{"compound": "orthorhombic Co2ZrSi2", "space_group": "Fmmm, no. 69", "system": "-1% biaxial strain in the (110) plane, indexed on the ordered cell", "method": "DFT-r2SCAN", "electronic DOS in a window of about ±0.4 eV centered on the Fermi energy [states/eV per atom]": 0.497}
{"compound": "Si3N4", "system": "film, in (0001) orientation,, ~7 Å thick", "method": "HSE06@PBE", "conduction band minimum below the vacuum level [eV]": 3.34}
{"compound": "α-AgF2", "space_group": "Pbca", "method": "DFT-r2SCAN", "remark": "doubtful: it includes the strain energy of another functional's geometry", "E_f [eV/atom]": -1.32, "measured": "formation enthalpy = -354 kJ/mol (298.15 K)"}
{"compound": "monoclinic Ta2W4CN5", "space_group": "Cm, no. 8", "method": "PET-OMat-S (machine-learned potential)", "atomic volume [Å3/atom]": 10.6}
{"compound": "orthorhombic TiGe2(010) slab", "space_group": "Immm, no. 71", "system": "8.8 Å thick film", "method": "DFT-PBEsol", "theoretical band gap Eg [eV]": 0.00, "measured": "bulk TiGe2 (Fddd): band gap = 0 eV (metallic, no gap)"}
{"compound": "orthorhombic WIrO4", "space_group": "Cmmm, no. 65", "method": "WC", "electronic DOS in a window of about ±0.2 eV centered on the Fermi energy [states/eV per atom]": 0.292}
{"compound": "orthorhombic ordered Ta0.5Nb0.5N", "space_group": "Amm2, no. 38", "system": "neutral Ta-site vacancy (V_Ta), +3% biaxial (11-20) strain, 32-atom supercell, elemental reference states", "method": "DFT-PBEsol", "remark": "doubtful: it includes the strain energy of another functional's geometry", "ΔEf [eV]": 2.63}
{"compound": "rhombohedral Tl2O", "space_group": "R-3m, no. 166", "system": "ultrathin sheet, 2-layer slab", "method": "r2SCAN+D3(BJ)", "⟨dNN⟩ [Å]": 2.533, "z_max − z_min of the atomic positions [Å]": 9.532, "average interlayer spacing [Å]": 6.488}
{"compound": "monoclinic ordered ZnS0.75Se0.25(010) slab", "space_group": "Cm, no. 8", "system": "3.8 Å thick film", "method": "PBE0@PBE", "conduction band minimum below the vacuum level [eV]": 2.49}
{"compound": "orthorhombic NiB", "space_group": "Cmcm, no. 63", "method": "rev-vdW-DF2", "electronic DOS in a window of about ±0.4 eV centered on the Fermi energy [states/eV per atom]": 0.307}
{"compound": "tetragonal LaCu2Si2(100) slab", "space_group": "I4/mmm, no. 139", "system": "6.2 Å thick film", "method": "DFT-r2SCAN", "electronic DOS in a window of about ±0.2 eV centered on the Fermi energy [states/eV per atom]": 0.557}
{"compound": "tetragonal NbP(110) slab", "space_group": "I41md, no. 109", "system": "10.6 Å thick film", "method": "DFT-PBE", "remark": "doubtful: it includes the strain energy of another functional's geometry", "E_surf [J/m²]": 2.16}
{"compound": "Pt2GeSi", "space_group": "P21/m", "method": "DFT (LDA)", "electronic DOS in a window of about ±0.2 eV centered on the Fermi energy [states/eV per atom]": 0.249}
{"compound": "rhombohedral InGaAl2Sb4(11-20) slab", "space_group": "R3m, no. 160", "system": "4.4 Å thick film", "method": "DFT-PBEsol", "conduction band minimum below the vacuum level [eV]": 3.80}
{"compound": "monoclinic Sc2AlGaO6", "space_group": "Cm, no. 8", "method": "DFT-PBEsol", "E_f [eV/atom]": -3.08}
{"compound": "pyrochlore In2Ge2O7", "system": "neutral Cu interstitial (Cu_i), 44-site supercell, all Δμ = 0 relative to the elemental phases", "method": "DFT-r2SCAN", "ΔEf [eV]": 4.48}
{"compound": "PtPdSi", "space_group": "I-4m2", "system": "(100) surface, 4.0 Å film", "method": "DFT-PBEsol", "vacuum work function [eV]": 5.22}
{"compound": "orthorhombic TiRuSi", "space_group": "Pnma, no. 62", "method": "DFT-PBE", "remark": "doubtful: the average over energy may be far from the value at the Fermi level itself, and can even change the other way", "electronic DOS in a window of about ±0.4 eV centered on the Fermi energy [states/eV per atom]": 0.606}
{"compound": "monoclinic Hg2P3Cl(001) slab", "space_group": "C2/c, no. 15", "system": "15.0 Å thick film", "method": "PBE+D3", "remark": "doubtful: it includes the strain energy of another functional's geometry", "E_surf [J/m²]": 0.89}
{"compound": "chalcopyrite CuInSe2(110) slab", "space_group": "I-42d, no. 122", "system": "8.3 Å thick film", "method": "AM05", "remark": "doubtful: it includes the strain energy of another functional's geometry", "E_surf [J/m²]": 0.39}
{"compound": "orthorhombic PdAuSn8", "space_group": "C222, no. 21", "method": "DFT-PBE", "atomic volume [Å3/atom]": 25.6}
{"compound": "orthorhombic Y2Sc3N5(010) slab", "space_group": "Immm, no. 71", "system": "9.3 Å thick film", "method": "DFT-PBEsol", "conduction band minimum below the vacuum level [eV]": 3.31}
{"compound": "NbVC", "space_group": "P3m1", "system": "neutral V vacancy, 27-atom cell", "method": "DFT-PBEsol", "average outward breathing displacement of the defect's nearest neighbours [Å]": 0.059, "greatest distance moved by any host atom [Å]": 0.071}
{"compound": "Fe3Ni2", "system": "film, in (0001) orientation,, thickness ≈ 8 Å, indexed as {111} in the underlying cubic cell", "method": "DFT-PBE", "vacuum work function [eV]": 3.79}
{"compound": "Sc3Al2N5", "space_group": "R-3m", "system": "Zn substituting for Al, 1 in 8", "method": "DFT-PBEsol", "substitution energy E_sub [eV]": 3.99}
{"compound": "hexagonal ZnTe(10-10) slab", "space_group": "P63mc, no. 186", "system": "11.1 Å thick film", "method": "DFT-PBE", "remark": "doubtful: it includes the strain energy of another functional's geometry", "E_surf [J/m²]": 0.21, "measured": "ZnTe (F-43m): surface energy = 0.56 J/m² ((110) face, fracture energy, fracture experiments)"}
{"compound": "trigonal ordered Sn0.25Si0.75", "space_group": "P3m1, no. 156", "method": "DFT-PBEsol", "atomic volume [Å3/atom]": 23.3}
{"compound": "tetragonal PtHg2", "space_group": "P4/mmm, no. 123", "system": "Co substituting for Pt (Co_Pt), 1 in every 8 substituted", "method": "PET-OMat-S (machine-learned potential)", "substitution energy E_sub [eV]": 0.98}
{"compound": "rhombohedral GeTe", "method": "DFT-PBEsol", "a-axis length [Å]": 4.160, "lattice parameter c [Å]": 10.47, "mass per unit volume [g/cm^3]": 6.358, "⟨dNN⟩ [Å]": 2.830, "minimum interatomic distance [Å]": 2.830, "measured": "a = 4.165, c = 10.67 Å (rhombohedral distorted rocksalt, 309 K, hexagonal setting, neutron powder diffraction), density = 6.2 g/cm³ (rhombohedral, low-temperature, experimental density)"}
{"compound": "FePtPd2Ni2", "space_group": "C2", "method": "EAM (force field)", "compression modulus [GPa]": 186}
{"compound": "rhombohedral Li3Zr2Ir3B", "space_group": "R3m, no. 160", "system": "S substituting for B (S_B), 1 in every 4 substituted", "method": "DFT-PBEsol", "electronic DOS in a window of about ±0.4 eV centered on the Fermi energy [states/eV per atom]": 0.496}
{"compound": "trigonal HfTa2O6", "space_group": "P-3m1, no. 164", "method": "MACE-MPA-0 (machine-learned potential)", "remark": "doubtful: it relaxed to a cell whose proportions differ from the given one's by over 8%", "E_f [eV/atom]": -2.91}